LaBr2 (P63/mmc): calculated and measured properties

### Volume
| source | value | notes |
|---|---|---|
| PBE | 39.01 Å³/atom | calculated |
| lab | 33.71 Å³/atom | diffraction |